DFT results

Calculations on a (010) slab of Lu-Zr compound LuZr (#8) (6.6 Å thick film) with PBEsol yield a density of states within about 0.2 eV of the Fermi level of 1.293 states/eV per atom. With PBE, we obtain for Ga₃NAs₂(11-20) surface (#156) (3.7 Å thick film) an ionization potential of 5.35 eV. Calculations on an atomically thin sheet of α-MoTe₂ (N = 2 layers) with LDA yield a cleavage energy of 0.25 J/m². Calculations on 4H-Cu(0001) surface (4.2 Å thick film) with EAM (force field) yield a surface energy of 1.18 J/m². In the lab, Cu (fcc, Fm-3m) shows a mean surface energy of 1.7 J/m². With r2SCAN, we obtain for a (100) slab of YTiSi (yttrium titanium silicide) (#129) (4.0 Å thick film) (remark: doubtful) a net magnetic moment of 0.49 μB per atom. Calculations on TlBiSe₂ (thallium bismuth selenide) (#166) (biaxially strained by +1.2% in the ordered crystal's own (0001) plane) with PBEsol (remark: doubtful: the k-points may have missed a band edge, or a crossing of bands) yield a computed gap between filled and empty levels of 0.108 eV. With PBEsol, we obtain for the (010) surface of WMo2 (C2/m) (6.6 Å film) a surface energy of 3.38 J/m². Calculations on an atomically thin sheet of TiVS₄ (titanium vanadium sulfide) (#10) (N = 2 layers) with PBE+D3(BJ) yield a density of states within about 0.2 eV of the Fermi level of 0.560 states/eV per atom. Calculations on Rb₂N₂O₃Se₂S (#6) with PBEsol (remark: doubtful) yield a mean electron effective mass of 1.23 electron masses. With SevenNet-0 (machine-learned potential), we obtain for CoNiB (cobalt nickel boride) (#69) a volume of 8.7 Å³ per atom. With PBEsol, we obtain for rutile VO₂(100) surface (#136) (9.1 Å thick film) (remark: doubtful) a work function of 5.76 eV. In experiments on VO2 (P21/c), the work function is 4.81 eV. With r2SCAN, we obtain for CoPtSi2 (Pmn21) (remark: doubtful: it includes the strain energy of another functional's geometry) a formation energy of -0.56 eV per atom. Calculations on face-centered cubic Ag(001) surface (12.2 Å thick film) with PBE yield a density of states within about 0.2 eV of the Fermi level of 0.249 states/eV per atom. Calculations on ThOS(100) surface (#129) (5.9 Å thick film) with r2SCAN yield a surface energy of 1.23 J/m². With PBEsol, we obtain for Cu2Sb-type MnAlGe(100) surface (#129) (9.6 Å thick film) a net magnetic moment of 0.74 μB per atom. Calculations on the (0001) surface of β-Si3N4 (P63/m) (4.4 Å film) with PBE0@PBE yield a computed smallest direct gap of 3.499 eV. As measured, bulk Si3N4 (Fd-3m) has a band gap of 5.05 eV. Calculations on a (010) slab of Ta₂O₅ (tantalum oxide) (#59) (13.0 Å thick film) with HSE06@PBE yield an ionization potential of 6.81 eV. With r2SCAN+D3(BJ), we obtain for a neutral S vacancy defect (site 2 of 3) in ZrSnS₃Se (#156) (simulation box of 24 atoms) a mean outward shift of the defect site's first shell of neighbours of 0.025 Å and a largest shift of a host atom of 0.673 Å. Calculations on rocksalt ZrN(001) surface (#225) (9.1 Å thick film) with r2SCAN yield a mean distance to the nearest neighbour of 2.207 Å, a distance between the film's outermost nuclei of 6.934 Å and a shortest distance between two atoms of 2.116 Å. With PBEsol, we obtain for a (11-20) slab of CdZnS₂ (cadmium zinc sulfide) (#160) (7.9 Å thick film) an electron affinity of 4.05 eV. With HSE06, we obtain for rutile TiO₂(100) surface (#136) (6.9 Å thick film) an electron affinity of 5.19 eV. Measurements on TiO2 (rutile, P42/mnm) find an electron affinity of 4 eV (single crystal, derived from Au barrier height, assuming effective mass 9 m0, Au Schottky barrier). Calculations on an atomically thin sheet of Sn₃S₅Se with PBE (remark: doubtful) yield an electron affinity of 5.30 eV. With HSE06, we obtain for an atomically thin sheet of 2H-WSSe (number of layers: 1) a computed band gap of 2.40 eV. Experimentally, WSSe (P3m1) has an optical gap of 1.89 eV (film, 1 layer, 4 K, reflectance contrast and photoluminescence). With PBEsol, we obtain for a neutral Si vacancy defect (site 4 of 7) in SnSi₇C₈ (#6) (supercell size: 32 atoms, reference: pure elements) (remark: doubtful: it includes the strain energy of another functional's geometry) a formation energy of 7.06 eV. With PBE, we obtain for a (100) slab of MgTa₂O₆ (magnesium tantalum oxide) (#136) (7.2 Å thick film) an ionization potential of 7.97 eV. Calculations on an atomically thin sheet of Ge₄H (H → Br in the outermost H layer) with r2SCAN yield an ionization potential of 5.69 eV. Calculations on the (100) surface of LaCuOTe (P4/nmm) (6.2 Å film) with PBEsol yield an electron affinity of 2.25 eV. With PBE, we obtain for neutral Ge on the Sn site in SnGe₇ (tin germanide) (#25) (in the tin-rich limit, using a cell of 32 atoms) a formation energy of -0.14 eV. Calculations on SiGeO₄ (#186) with rigid-ion Morse (force field) yield a volume of 18.9 Å³ per atom. Calculations on the (110) surface of Hf3TiC2N2 (P4mm) (9.1 Å film) with PBE yield a work function of 3.01 eV. Calculations on the (11-20) surface of ilmenite-type ZnTiO3 (R-3) (7.6 Å film) with SevenNet-0 (machine-learned potential) yield a surface energy of 0.86 J/m². With LDA, we obtain for a Sb dopant on a Nb site in TaNbS₃Se (#156) (1/4 substitution) (remark: doubtful: it includes the strain energy of another functional's geometry) a substitution energy of 4.23 eV.